compound  space group  theory  calculated Eg [eV]  measured
Ge3Si5C4  Pm  DFT (PBE)  0.00  -
indium aluminum phosphide (InAlP2)  R3m  DFT (PBE)  1.29  Al0.5In0.5P (alloy, F-43m): smallest direct gap 2.69 eV (film, 5 K)